Computed values

| Formula | Symmetry | Method | Remark | Formation energy [eV atom⁻¹] | experiment |
|---|---|---|---|---|---|
| ZnSeO3 | Pbca | r²SCAN+D4 | - | -1.23 | ZnSeO3 (α): formation enthalpy -636.8 kJ/mol (single crystal, 298.15 K, solution calorimetry) |
| spinel CdCr2S4 | Fd-3m | r²SCAN | - | -1.01 | - |
| chalcopyrite CuFeS2 | - | revTPSS | - | -0.23 | formation enthalpy -194.9 kJ/mol (chalcopyrite, 298.15 K) |
| NaH3Se2O6 | P2_1/c | vdW-DF2 | - | -1.06 | formation enthalpy -1316.6 kJ/mol (single crystal, 298.15 K, solution/reaction calorimetry) |
| K2AgIn3Se6 | C2/c | r²SCANh | - | -0.97 | - |
| Ba2GdInTe5 | Cmc2_1 | GGA-PBE | - | -1.33 | - |
| 1T-CrTe2 | P-3m1 | PBE+U | - | -0.24 | - |
| Pb2VO2(SeO3)2Cl | P2_1 | LDA | - | -1.59 | - |
| zinc-blende GaAs | F-43m | revPBE+D3 | - | -0.29 | formation enthalpy -87.7 kJ/mol (298 K, tin solution calorimetry) |
| BaLa2In2Se7 | Pbam | revPBE+D3 | - | -1.49 | - |
| Mg10Si3O14(OH)4 | Pnn2 | optB86b-vdW | - | -2.64 | Mg10Si3O14(OH)4 (superhydrous B, Pnnm): formation enthalpy -9328 kJ/mol (298 K, drop-solution calorimetry) |
| Ba4Ag3Ge20 | Pm-3n | HSE06+D3 | - | -0.31 | - |
| half-Heusler HfCoSb | F-43m | PBE+D3 | - | -0.74 | - |
| YbAgGe | P-62m | vdW-DF3-opt2 | - | -0.53 | - |
| Th3N4 | R-3m | HSE | - | -1.70 | formation enthalpy -1300 kJ/mol (298 K) |
| clathrate-I Ba4Au3Ge20 | - | revPBE | - | -0.32 | - |
| YGa | Cmcm | BLYP | - | -0.64 | formation enthalpy -140 kJ/mol (powder, high-temperature direct synthesis calorimetry) |
| YbFe2O4 | R-3m | HSE06+D3 | D3 may have made this false | -2.33 | - |
| Ta2AlC MAX phase | P6_3/mmc | rVV10 | - | -0.46 | - |
| α-NbO2 | I4_1/a | RPBE | - | -2.36 | formation enthalpy -795 kJ/mol, or -2.747 eV/atom (298 K) |
| RuO2 | Pa-3 | LDA | - | -1.36 | RuO2 (P42/mnm): formation enthalpy -305 kJ/mol, or -1.054 eV/atom |
| CdSc2S4 | Fd-3m | rVV10 | - | -1.64 | - |
| LiAlO2 | P41212 | r²SCAN+D3 | - | -2.99 | formation enthalpy -1190 kJ/mol, or -3.08 eV/atom (298 K, Kubaschewski's thermochemical tables) |
| ThSi2 | P6/mmm | optB86b-vdW | - | -0.61 | formation enthalpy -0.6015 eV/atom (hexagonal, 298 K) |